DFT results

We ran DFT-r2SCAN on MgAl2S4 (Pnma) (at 600 K) and found that its lattice thermal conductivity (a) is 1.9 W/(m K), its lattice thermal conductivity (b) is 2.8 W/(m K) and its lattice thermal conductivity (c) is 3.7 W/(m K).
When Ga7 Te10 (#155) (temp. 600 K) is calculated with r²SCAN+rVV10, the lattice thermal conductivity is 0.62 W/(m K), the isotopically pure lattice thermal conductivity is 0.62 W/(m K), the lattice thermal conductivity in 100 nm grains is 0.43 W/(m K), the lattice thermal diffusivity is 0.48 mm²/s, the isochoric heat capacity is 1.30 MJ/(m³ K) and the heat capacity weighted anharmonic linewidth percent of frequency is 2.8.
We ran DFT-r2SCAN on Ca5 S6 Sr1 (#12) (temp. 600 K) and found that its lattice thermal conductivity (a) is 4.6 W/(m K), its lattice thermal conductivity (b) is 4.5 W/(m K) and its lattice thermal conductivity (c) is 4.8 W/(m K).
When F4 Li1 Mn1 (#14) (temp. 300 K) is calculated with r²SCAN+U, the lattice thermal conductivity (a) is 2.5 W/(m K), the lattice thermal conductivity (b) is 2.8 W/(m K) and the lattice thermal conductivity (c) is 3.5 W/(m K).
When tantalum trisulphide (TaS3) (#12) (temp. 300 K) is calculated with r²SCAN+rVV10 (remark: metallic, and in good metals electrons carry most of the heat; the lattice part leaves out scattering by electrons, so may be too high), the lattice thermal conductivity is 7.7 W/(m K), the isotopically pure lattice thermal conductivity is 7.8 W/(m K), the lattice thermal conductivity in 100 nm grains is 4.7 W/(m K), the lattice thermal diffusivity is 4.2 mm²/s, the isochoric heat capacity is 1.84 MJ/(m³ K) and the heat capacity weighted anharmonic linewidth percent of frequency is 0.88.
When rock-salt ScSe (Fm-3m) (at 600 K) is calculated with DFT-r2SCAN (remark: metallic, and in good metals electrons carry most of the heat; by r2SCAN, their part is 11 W/(m K) at 300 K; the lattice part leaves out scattering by electrons, so may be too high), the lattice thermal conductivity is 4.8 W/(m K), the isotopically pure lattice thermal conductivity is 4.8 W/(m K), the lattice thermal conductivity in 100 nm grains is 4.1 W/(m K), the lattice thermal diffusivity is 2.4 mm²/s, the isochoric heat capacity is 2.01 MJ/(m³ K) and the heat capacity weighted anharmonic linewidth percent of frequency is 6.9.
In the lab, CdP2 (P43212) shows a thermal conductivity of 15 W/(m K) (single crystal, 300 K). We ran DFT-r2SCAN on orthorhombic cadmium diphosphide (temp. 300 K) and found that its lattice thermal conductivity (a) is 9.0 W/(m K), its lattice thermal conductivity (b) is 8.8 W/(m K) and its lattice thermal conductivity (c) is 10 W/(m K).
When NbO(PO4) (P4/n) (at 300 K) is calculated with DFT-r2SCAN, the lattice thermal conductivity is 9.8 W/(m K), the isotopically pure lattice thermal conductivity is 9.8 W/(m K), the lattice thermal conductivity in 100 nm grains is 6.8 W/(m K), the lattice thermal diffusivity is 4.3 mm²/s, the isochoric heat capacity is 2.25 MJ/(m³ K) and the heat capacity weighted anharmonic linewidth percent of frequency is 1.4.
We ran r²SCAN+U on cobalt(II) tellurite (CoTeO3) (#62) (temp. 600 K) and found that its lattice thermal conductivity is 1.9 W/(m K), its isotopically pure lattice thermal conductivity is 1.9 W/(m K), its lattice thermal conductivity in 100 nm grains is 1.7 W/(m K), its lattice thermal diffusivity is 0.60 mm²/s, its isochoric heat capacity is 3.20 MJ/(m³ K) and its heat capacity weighted anharmonic linewidth percent of frequency is 6.5.
When ZnPtF6 (R-3) (at 300 K) is calculated with DFT-r2SCAN, the lattice thermal conductivity is 6.9 W/(m K), the isotopically pure lattice thermal conductivity is 6.9 W/(m K), the lattice thermal conductivity in 100 nm grains is 5.2 W/(m K), the lattice thermal diffusivity is 2.5 mm²/s, the isochoric heat capacity is 2.77 MJ/(m³ K) and the heat capacity weighted anharmonic linewidth percent of frequency is 2.7.
When ZrTaVO6 (P42nm) (at 600 K) is calculated with r²SCAN+U, the lattice thermal conductivity (a) is 3.9 W/(m K), the lattice thermal conductivity (b) is 3.9 W/(m K) and the lattice thermal conductivity (c) is 3.5 W/(m K).
We ran DFT-r2SCAN on Ba1 Ca1 Co1 N2 (#12) (temp. 300 K) and found that its lattice thermal conductivity (a) is 6.0 W/(m K), its lattice thermal conductivity (b) is 5.0 W/(m K) and its lattice thermal conductivity (c) is 4.4 W/(m K).